First-principles data

## intermetallic Sc5Cu2Bi (I4/mcm)
r²SCAN results
size of the Bi NMR quadrupolar coupling C_Q: 135 MHz
highest ν_NQR(Bi): 22.5 MHz

## As1 Ca1 Sb1 Sr1 Zn1 (Cmc21)
r2SCAN+SOC results
VB spin splitting: 4 meV
valence-band spin-splitting strength α_v: 0.23 eV Å
conduction-band spin splitting: 7 meV
conduction-band spin-splitting constant α: 0.46 eV Å

## Hg3 S1 Se2 (Cc)
r2SCAN+rVV10 results
Hg-5d N(E_F) per eV per Hg atom: 0.002
Se-4p N(E_F) per eV per Se atom: 0.011
S-3p N(E_F) per eV per S atom: 0.009

## thallium tetrachlorogallate (Pnma)
r2SCAN+rVV10 results
electron effective mass along b: 0.66 m₀
electron effective mass along the c axis: 2.3 m₀
electron mass parallel to the a-axis: 3.5 m₀

## Ti5Ru4Zn (P4/mmm)
r²SCAN results
E_f: -0.71 eV/atom

## intermetallic LiCaPb (P-6m2)
r²SCAN results
calculated band gap including spin-orbit coupling: 0.00 eV

## β-strontium imide
GW (G0W0 from r2SCAN) results
calculated E_g^dir: 3.87 eV
spectral weight of the quasiparticle peak at the VBM: 0.76
CBM quasiparticle weight Z: 0.83
calculated band gap including spin-orbit coupling: 3.86 eV
calculated minimum direct band gap with spin-orbit coupling: 3.86 eV

## B2 La1 N2 Rh2 Y1 (P4mm)
r²SCAN results
absorption cross section per unit volume of a small sphere in water from 400 to 700 nm: 15 μm²/μm³
absorption cross section per unit volume of a small sphere in water from 700 to 1350 nm: 9.2 μm²/μm³

## magnesium nickel germanide MgNiGe2 (Cmcm)
r²SCAN results
E_f: -0.19 eV/atom

## barium metavanadate (P21/c)
r²SCAN results
bandgap pressure coefficient α_P: 21.6 meV/GPa
calculated dE_g/d ln V: -1.37 eV
calculated change in the smallest direct energy gap per unit volumetric strain: -1.37 eV
bulk modulus of elasticity: 63.3 GPa
lab value: BaV2O6 (C222): bulk modulus = 50 GPa (powder X-ray diffraction in a diamond anvil cell below 4 GPa)

## sodium yttrium tungsten oxide Na5YW4O16 (I41/a)
r²SCAN results
hull distance: 0.0 meV/atom
crystal binding energy relative to isolated atoms: 5.87 eV/atom
D_calc: 5.39 g/cc
formation enthalpy with spin-orbit coupling: -2.519 eV/atom

## Ge2 I6 V1 (C2/m)
r2SCAN+SOC results
m_L(V) with the spin axis along [−0.01 0 1]: 0.023 Bohr magnetons
orbital magnetic moment of vanadium with spins along the b axis: 0.018 Bohr magnetons

## yttrium copper tin selenide YCuSnSe3 (P21/m)
r2SCAN+rVV10 results
yttrium electric field gradient (V_zz): -1.49 ×10²¹ V/m²
EFG asymmetry (Y): 0.21
copper electric field gradient (V_zz): 1.65 ×10²¹ V/m²
EFG asymmetry (Cu): 0.05
size of the Cu NMR quadrupolar coupling C_Q: 8.77 MHz
highest ν_NQR(Cu): 4.39 MHz

## Li2CeBr6 (P-31c)
r2SCAN+rVV10 results
mean Bader basin volume V_Bader of Li: 3.9 Å3
mean Bader basin volume V_Bader of Ce: 18.5 Å3
mean Bader basin volume V_Bader of Br: 37.9 Å3

## francium bismuth copper chloride Fr2BiCuCl6 (Fm-3m)
r2SCAN+rVV10 results
highest ν_NQR(Cl): 13.0 MHz

## intermetallic VNi2Pd6 (C2/m)
r²SCAN results
⟨q_Bader⟩(V): 1.27 e
⟨q_Bader⟩(Ni): 0.15 e
⟨q_Bader⟩(Pd): -0.26 e

## Cu2In2Se3S (C2)
r²SCAN results
elastic stiffness constant C46: 0.2 GPa

## potassium magnesium tin oxide K2MgSnO4 (I-4)
r²SCAN results
minimum Mg–O interatomic distance: 1.96 angstrom
minimum Sn–O interatomic distance: 1.96 angstrom
minimum K–O interatomic distance: 2.69 angstrom

## magnesium aluminum boride MgAl2B28 (P1)
HSE results
calculated E_g: 1.38 eV

## intermetallic Zr6Co5Ru (Cmmm)
r²SCAN results
shear elastic modulus: 68.2 GPa
E-modulus: 176 GPa
lateral contraction ratio ν: 0.29
D_calc: 7.82 g/cc
bulk modulus of elasticity: 142 GPa
universal anisotropic index: 0.02

## intermetallic MgRuCuGa (F-43m)
r²SCAN results
gallium 4p occupation number per atom: 2.7
barycentre of the filled part of the Ga 4p band referenced to the Fermi energy: -3.86 eV

## strontium nitride hydride (R-3m)
r²SCAN results
mean Bader basin volume V_Bader of Sr: 20.1 Å3
mean Bader basin volume V_Bader of N: 21.6 Å3
mean Bader basin volume V_Bader of H: 17.2 Å3

## platinum germanide Pt5Ge (C2/m)
r²SCAN results
N(E_F) including spin-orbit coupling: 0.62 per eV per atom

## intermetallic Y5Ag (C2/m)
r²SCAN results
volume per atom: 30.4 Å³/atom

## zirconium cobalt silicide ZrCo5Si3 (P63/m)
r²SCAN results
E_f: -0.52 eV/atom

## KTl3Cr2O8 (P-3m1)
r2SCAN+SOC results
VB spin splitting: 0.00 meV
valence-band spin-splitting strength α_v: 0.00 eV Å
conduction-band spin splitting: 0.00 meV
conduction-band spin-splitting constant α: 0.00 eV Å

## silver nickel chloride Ag2NiCl6 (Pnnm)
r2SCAN+U results
minimum Ni–Cl interatomic distance: 2.34 angstrom
minimum Ag–Cl interatomic distance: 2.44 angstrom

## cesium gadolinium mercury telluride CsGdHgTe3 (Cmcm)
HSE results
calculated E_g^dir: 1.75 eV
calculated band gap including spin-orbit coupling: 1.54 eV

## C14H10ClN3S2 (P21)
HSE results
calculated E_g^dir: 3.84 eV
calculated band gap including spin-orbit coupling: 3.84 eV

## cesium bismuth copper fluoride CsBiCuF6 (P1)
r2SCAN shifted to the HSE06 gap results
direct absorption onset at α = 1 μm⁻¹: 5.02 eV
calculated energy difference ΔE (absorption onset minus band gap): 0.12 eV
direct absorption onset at α = 10 μm⁻¹: 7.67 eV
α_direct at λ = 589 nm: 0.00 per μm
ideal PCE at 0.5 μm absorber thickness (direct transitions only): 0.0 %

## intermetallic SmAgPb (P63mc)
r²SCAN results
E_f: -0.57 eV/atom

## As1 Ba1 Pt2 Sb1 (P21/m)
r²SCAN results
D_calc: 10.6 g/cc